First-principles data

EuNiPb3 (space group I4mm) by GGA-PBEsol => net magnetic moment μ 1.4 μB/atom
Mg4VO5 (space group I4/m), UUD spin structure by PBE0-1/3 => net magnetic moment μ 0.1 μB/atom
Rb2TlTb3S6 (space group C2/m), at 1 GPa by HSE => net magnetic moment μ 1.5 μB/atom
VCo4Ga3 (space group Cmcm), at 2.5 GPa by GGA-PBEsol => net magnetic moment μ 0.3 μB/atom
CrPdP (space group P-62m), UUD spin structure by GGA-PBEsol => net magnetic moment μ 0.3 μB/atom
Ba2PdNiSb2 (space group P-6m2), (0001) biaxial strain, ε = +2.4% by v2-sregTM => net magnetic moment μ 0.1 μB/atom
AlB2-type MnB2 by GGA-PBEsol (remark: not the ground state) => net magnetic moment μ 0.6 μB/atom; vs experiment: saturation moment per atom 0.0833 μB (AlB2 type, bulk magnetic measurements)
Mg2NiGaO6 (space group R3), (0001) biaxial strain, ε = +1% by vdW-DF2 => net magnetic moment μ 0.1 μB/atom
L12 Fe3Pt (space group Pm-3m), spins parallel by BEEF-vdW => net magnetic moment μ 2.1 μB/atom; vs experiment: Fe3Pt (Cu3Au type, Pm-3m): saturation moment per atom 2.24 μB (0 K, ordered state)
CdRhCo2C (space group P4/mmm) by LDA => net magnetic moment μ 0.2 μB/atom
V2CrS4Se2 (space group P3m1) by r2SCAN-L => net magnetic moment μ 0.2 μB/atom
Mn3FeCo2Ni6 (space group Pmm2), -2% biaxial strain in the (001) plane by GGA-PBEsol => net magnetic moment μ 1.3 μB/atom
CrS (space group P63/mmc) by PBEsol+SOC (remark: not the ground state) => net magnetic moment μ 1.8 μB/atom
YCo3Ni2 (space group P6/mmm), parallel spins by OFR2 => net magnetic moment μ 0.8 μB/atom
UFe4C4 (space group I4/m) by GGA-PBEsol => net magnetic moment μ 0.4 μB/atom
HfV (space group Pm-3m), up-up-down-down spin configuration by GGA-PBEsol => net magnetic moment μ 0.0 μB/atom
Ag3RuF7 (space group Cm) by TASK => net magnetic moment μ 0.2 μB/atom
FeB-type MnB (space group Pnma), parallel spins by r²SCAN => net magnetic moment μ 1.0 μB/atom; vs experiment: MnB (Pnma): saturation moment per atom 0.9182 μB (powder, magnetometry)
RaMoF6 (space group R-3m), (11-20) biaxial strain, ε = -2% by GGA-PBEsol => net magnetic moment μ 0.2 μB/atom
RuAl3Co2 (space group P3m1) by GGA-PBEsol => net magnetic moment μ 0.5 μB/atom
BeMn2Se2Te (space group P3m1) by HSE (remark: not the ground state) => net magnetic moment μ 1.7 μB/atom
double perovskite Ba2CoMoO6 by r²SCAN => net magnetic moment μ 0.3 μB/atom
NiO (space group R-3m), +1.5% [1-100] uniaxial strain by GGA-PBEsol => net magnetic moment μ 0.0 μB/atom
Pt2FeNi2Si2 (space group C2/m), UUD spin structure by HISS (remark: doubtful: the cells may be in different spin or electronic states, so their differences needn't come from the stated change) => net magnetic moment μ 0.2 μB/atom